Simulation summary

| Formula | Symmetry | System | Theory | Remark | Result | measured |
|---|---|---|---|---|---|---|
| KMgBN$_2$ | I$\bar{4}$m2, no. 119 | - | DFT-LDA | - | cell volume per atom 17.5 A^3/atom | - |
| V$_2$Ru | P4/mmm, no. 123 | - | SevenNet-l3i5 (machine-learned potential) | - | G$_H$ 46.56 GPa; Hill-averaged Young's modulus 131.1 GPa; C$_{11}$ 311.0 GPa; C$_{12}$ 204.5 GPa; C$_{13}$ 197.3 GPa; C$_{33}$ 302.3 GPa | - |
| LiYSe$_2$ | R$\bar{3}$m, no. 166 | - | r²SCAN | - | heat of formation -1.98 eV per atom | - |
| Ga$_2$Al$_2$B$_2$Sb$_3$P$_3$ | C2, no. 5 | - | GGA-PBEsol | doubtful: the gap is so narrow that the bands may be inverted | harmonic mean of the directional hole effective masses 0.215 m_0 | - |
| Li$_2$HgSiS$_3$Te | Cm, no. 8 | - | r2SCAN+D3(BJ)-ATM | - | cell volume per atom 22.4 A^3/atom | - |
| Sn$_3$S$_2$Se | Immm, no. 71 | same cell size and shape as Pb$_3$S$_2$Se | GGA-PBEsol | without LO-TO splitting | ω$_{max}$(Γ) 171 cm⁻¹ | - |
| YGaF$_6$ | Fm$\bar{3}$m, no. 225 | -2% (001) biaxial strain | TASK | - | theoretical E$_{gap}$ 10.43 eV | - |
| EuMn$_2$Bi$_2$ | P$\bar{3}$m1, no. 164 | - | GGA-PBEsol | not the ground state | C$_{13}$ 30.08 GPa; C$_{33}$ 59.77 GPa; C$_{44}$ 7.56 GPa; maximum local spin moment 6.887 Bohr magnetons; Poisson's ratio (Hill) 0.380; polycrystalline longitudinal elastic wave velocity v$_l$ 2.452 km s⁻¹ | - |
| SrPdSn$_3$ | I4mm, no. 107 | - | PET-OMat-S (machine-learned potential) | - | cell volume per atom 27.1 A^3/atom | volume 25.77 Å³/atom (diffraction) |
| Mg$_5$SSe$_4$ | R3m, no. 160 | - | SevenNet-l3i5+D3(BJ) (machine-learned potential) | without LO-TO splitting | ω$_{max}$(Γ) 373 cm⁻¹ | - |
| discandium trisulfide | C2/m, no. 12 | under uniaxial strain of -0.75% in the [010] direction | r²SCAN | - | cell volume per atom 21.3 A^3/atom | - |
| Ca3Al2As4 | C2/c | +2.4% biaxial strain in the (010) plane | PET-MAD-S 1.6 (machine-learned potential) | - | E$_{strain}$ 8.313 meV/atom; mean in-plane stress σ$_∥$ (positive = tensile) 2.088 GPa | - |
| Ba$_2$CaBi$_2$ | P$\bar{3}$m1, no. 164 | - | PBEsol+D3(BJ) | - | heat of formation -0.88 eV per atom | - |
| Ga$_2$AlP$_2$As | Imm2, no. 44 | +3% (010) biaxial strain | rSCAN | - | theoretical E$_{gap}$ 1.55 eV | - |
| TiCuAl$_5$ | P4/mmm, no. 123 | - | GGA-PBEsol | - | N(E) within ~0.2 eV of E$_F$ 0.594 states/eV per atom | - |
| Pb$_5$Mg$_2$S$_5$Se$_2$ | R3m, no. 160 | - | MACE-MPA-0 (machine-learned potential) | - | G$_H$ 25.35 GPa; Hill-averaged Young's modulus 65.50 GPa; C$_{11}$ 79.17 GPa; C$_{12}$ 34.67 GPa; C$_{13}$ 40.45 GPa; C$_{33}$ 83.51 GPa | - |
| Ta2CrCu | Fm-3m | - | LAK | - | cell volume per atom 15.5 A^3/atom | - |
| Cs3Sc2AlSb3H3 | R3 | - | r2SCAN+SOC | - | cell volume per atom 32.2 A^3/atom | - |
| cadmium carbodiimide | R$\bar{3}$m, no. 166 | under +2.4% shear between [11$\bar{2}$0] and [1$\bar{1}$00] | GGA-PBEsol | - | lowest optical phonon frequency at Γ (imaginary shown as negative) 186.8 cm⁻¹; average electronic part of the relative permittivity 4.565; long-wavelength refractive index n$_∞$ averaged over polarisation directions 2.137 | - |
| MgScCu | Cmcm | - | r2SCAN+SOC | - | cell volume per atom 18.2 A^3/atom | - |
| In$_3$Al$_2$PSb$_4$ | R3m, no. 160 | +3% (0001) biaxial strain | GGA-PBEsol | - | cell volume per atom 31.7 A^3/atom | - |
| SrGa2 | P6/mmm | - | HSE | doubtful: it includes the strain energy of another functional's geometry | heat of formation -0.53 eV per atom | - |
| KRbLi$_2$Cd$_2$O$_4$ | Cm, no. 8 | - | r²SCAN | - | average distance d$_{avg}$ from Rb to the 9 nearest atoms 2.899 Å; average distance d$_{avg}$ from K to the 9 nearest atoms 2.889 Å | - |
| Zn2Cd3S3Se2 | R3m | - | MACE-MPA-0 (machine-learned potential) | - | G$_H$ 16.85 GPa; Hill-averaged Young's modulus 45.32 GPa; C$_{11}$ 73.36 GPa; C$_{12}$ 33.89 GPa; C$_{13}$ 32.59 GPa; C$_{33}$ 96.57 GPa | - |
| AlAsSiSe | P3m1 | - | HSE06+D3 | - | unit-cell parameter a 3.706 Å; cell length c 8.170 Å; mass per unit volume 3.571 g/cm³; mean NN distance 2.406 Å | - |
| SrCu$_2$O$_2$ | I4$_1$/amd, no. 141 | +1% (001) biaxial strain | PET-OMAD-S (machine-learned potential) | - | cell volume per atom 14.4 A^3/atom | - |
| Nb$_4$Ru | R$\bar{3}$m, no. 166 | - | HSE | - | N(E) within ~0.4 eV of E$_F$ 0.532 states/eV per atom; G$_H$ 75.87 GPa; Hill-averaged Young's modulus 204.0 GPa; C$_{11}$ 318.4 GPa; C$_{12}$ 152.8 GPa; C$_{13}$ 187.4 GPa | - |
| Sn3Si11 | I-4m2 | - | GGA-PBEsol | - | Debye characteristic temperature from elastic data 428.8 K | - |
| magnesium fluorozirconate | C2/m, no. 12 | - | r²SCAN | doubtful: the cell's symmetry or starting geometry may have kept it from a lower structure | mass per unit volume 3.003 g/cm³; unit-cell parameter a 9.768 Å; unit-cell parameter b 5.643 Å; cell length c 5.640 Å | - |
| HgP$_2$ | Pna2$_1$, no. 33 | under uniaxial strain of -1.5% in the [001] direction | DD-PBE0+SOC | - | theoretical min. direct gap 1.748 eV | - |
| Mg$_2$La$_2$CuAgP$_4$ | Cm, no. 8 | - | GGA-PBEsol | - | theoretical min. direct gap 0.548 eV | - |
| Hf$_2$Mo$_2$C$_3$N | Pmmm, no. 47 | - | PET-OMAD-S (machine-learned potential) | - | G$_H$ 151.2 GPa; Hill-averaged Young's modulus 381.4 GPa; Poisson's ratio (Hill) 0.262; polycrystalline longitudinal elastic wave velocity v$_l$ 6.472 km s⁻¹; transverse sound velocity v$_t$ of the polycrystalline aggregate 3.676 km s⁻¹; Debye characteristic temperature from elastic data 545.2 K | - |